Calculated properties

Hf5Al (space group Cmmm) was studied in rev-vdW-DF2, where its density of states within about 0.2 eV of the Fermi level equals 1.057 states/eV per atom. Pt2VS5Se (space group #156) was studied in LAK, where its density of states within about 0.2 eV of the Fermi level equals 0.179 states/eV per atom, its spin polarisation near the Fermi level equals 77.79 % and its largest spin moment on one atom equals 1.370 μB. Within r2SCAN+SOC, AgCa (space group #63) is found to have a density of states within about 0.2 eV of the Fermi level of 0.555 states/eV per atom and a mean Fermi velocity of 5.991 10⁵ m/s. VHf3C4 (space group #139) was studied in HSE06, where its density of states within about 0.2 eV of the Fermi level equals 0.239 states/eV per atom. Within LDA, AgPtSc (space group #107) is found to have a density of states within about 0.2 eV of the Fermi level of 0.513 states/eV per atom and a mean Fermi velocity of 4.561 10⁵ m/s. Within HSE06, WV (space group #38) (on the lattice of TiW) (remark: doubtful) is found to have a density of states within about 0.2 eV of the Fermi level of 1.001 states/eV per atom. InIr2W (space group #123) was studied in HSE12s+SOC, where its density of states within about 0.2 eV of the Fermi level equals 0.402 states/eV per atom and its mean Fermi velocity equals 7.302 10⁵ m/s. Cu7Ag (space group #225) was studied in vdW-DF-cx, where its density of states within about 0.2 eV of the Fermi level equals 0.305 states/eV per atom. Within r2SCAN, Pb2Hg2SeTe3 (space group R-3m) (on the lattice of Pb2Sn2SeTe3) (remark: doubtful) is found to have a density of states within about 0.2 eV of the Fermi level of 0.253 states/eV per atom. InCuTiMg (space group #99) was studied in LDA, where its density of states within about 0.2 eV of the Fermi level equals 0.808 states/eV per atom and its mean Fermi velocity equals 2.683 10⁵ m/s. ZnNiLa2Si2 (space group #25) was studied in OFR2, where its density of states within about 0.2 eV of the Fermi level equals 0.730 states/eV per atom. Ir6WZr (space group #187) was studied in r2SCAN, where its density of states within about 0.2 eV of the Fermi level equals 0.397 states/eV per atom. WV2 (space group #139) (on the lattice of Nb2W) was studied in rev-vdW-DF2, where its density of states within about 0.2 eV of the Fermi level equals 1.547 states/eV per atom and its mean Fermi velocity equals 2.999 10⁵ m/s. Within SCAN+rVV10, rutile TaO2 (space group P42/mnm) is found to have a density of states within about 0.2 eV of the Fermi level of 0.350 states/eV per atom. Within PBEsol, Au2CuAl (space group Cmmm) (on the lattice of Pd2CuAl) is found to have a density of states within about 0.2 eV of the Fermi level of 0.255 states/eV per atom, a mean Fermi velocity of 10.70 10⁵ m/s, a Drude plasma energy (mean over directions) of 8.154 eV and a resistivity times mean free path, ρλ (mean over directions) of 8.616 10⁻¹⁶ Ω m². Ga5PtZr (space group #123) was studied in LDA, where its density of states within about 0.2 eV of the Fermi level equals 0.377 states/eV per atom. Within r2SCAN+rVV10, Zr2CO (space group #166) (at 4 GPa) is found to have a density of states within about 0.2 eV of the Fermi level of 0.277 states/eV per atom, a mean Fermi velocity of 6.864 10⁵ m/s, a Drude plasma energy (mean over directions) of 6.067 eV, a Drude plasma energy (in the basal plane) of 6.930 eV, a Drude plasma energy (along c) of 3.793 eV and a resistivity times mean free path, ρλ (mean over directions) of 11.68 10⁻¹⁶ Ω m². GaTa2B (space group #160) (on the lattice of Ta2GaC) was studied in AM05, where its density of states within about 0.2 eV of the Fermi level equals 0.293 states/eV per atom and its mean Fermi velocity equals 5.250 10⁵ m/s. PtCoSi (space group F-43m) was studied in PBEsol, where its density of states within about 0.2 eV of the Fermi level equals 0.512 states/eV per atom, its mean Fermi velocity equals 5.678 10⁵ m/s, its shear modulus (Hill average) equals 79.17 GPa, its Young's modulus (Hill average) equals 212.2 GPa, its elastic constant C11 equals 376.7 GPa and its elastic constant C12 equals 143.6 GPa. CuGePSe (space group #160) was studied in PBEsol+SOC, where its density of states within about 0.2 eV of the Fermi level equals 0.175 states/eV per atom and its mean Fermi velocity equals 3.991 10⁵ m/s. InNi3 (space group #194) (-2.4% uniaxial strain along [1-100]) was studied in LDA, where its density of states within about 0.2 eV of the Fermi level equals 1.153 states/eV per atom, its spin polarisation near the Fermi level equals -38.44 % and its largest spin moment on one atom equals 0.175 μB. Ti2VSe4Te2 (space group #12) was studied in TPSS, where its density of states within about 0.2 eV of the Fermi level equals 0.504 states/eV per atom, its spin polarisation near the Fermi level equals 60.82 % and its largest spin moment on one atom equals 1.371 μB. AlW4 (space group I4/m) was studied in r2SCAN+SOC, where its density of states within about 0.2 eV of the Fermi level equals 0.474 states/eV per atom. Ga4SrBa (space group #216) was studied in HSE06, where its density of states within about 0.2 eV of the Fermi level equals 0.487 states/eV per atom, its shear modulus (Hill average) equals 32.33 GPa, its Young's modulus (Hill average) equals 77.21 GPa, its elastic constant C11 equals 82.05 GPa, its elastic constant C12 equals 22.05 GPa and its elastic constant C44 equals 33.99 GPa. CuAg (space group #141) was studied in LDA, where its density of states within about 0.2 eV of the Fermi level equals 0.284 states/eV per atom and its mean Fermi velocity equals 12.08 10⁵ m/s. Within TM, Ge2Si2C (space group #160) (-1.2% biaxial strain in the (0001) plane) is found to have a density of states within about 0.2 eV of the Fermi level of 0.140 states/eV per atom. Within HSE06, CoTi3 (space group #71) is found to have a density of states within about 0.2 eV of the Fermi level of 0.777 states/eV per atom and a mean Fermi velocity of 3.360 10⁵ m/s. SnCu4Au (space group #216) was studied in TPSS, where its density of states within about 0.2 eV of the Fermi level equals 0.357 states/eV per atom. Within r2SCAN+rVV10, VWSe2Te2 (space group #156) is found to have a density of states within about 0.2 eV of the Fermi level of 0.144 states/eV per atom, a spin polarisation near the Fermi level of 26.16 % and a largest spin moment on one atom of 1.125 μB. CuAuSrSi2 (space group #119) (+0.8% uniaxial strain along [001]) was studied in r2SCAN, where its density of states within about 0.2 eV of the Fermi level equals 0.296 states/eV per atom, its energy relative to the unstrained cell equals 0.444 meV/atom and its uniaxial stress, positive in tension equals 0.991 GPa. As measured, unstrained Ta (Im-3m) has a plasma energy of 7.2 eV (295 K, Drude fit). alpha-Ta (-0.5% biaxial strain in the (111) plane) was studied in r2SCAN, where its density of states within about 0.2 eV of the Fermi level equals 1.275 states/eV per atom, its mean Fermi velocity equals 6.148 10⁵ m/s, its Drude plasma energy (mean over directions) equals 8.878 eV, its Drude plasma energy (in the basal plane) equals 8.879 eV, its Drude plasma energy (along c) equals 8.875 eV and its resistivity times mean free path, ρλ (mean over directions) equals 4.320 10⁻¹⁶ Ω m². CuPd2Mn (space group #225) was studied in PBEsol+SOC, where its density of states within about 0.2 eV of the Fermi level equals 0.264 states/eV per atom, its largest spin moment on one atom equals 3.875 μB and its largest orbital moment on one atom, in size equals 0.012 μB.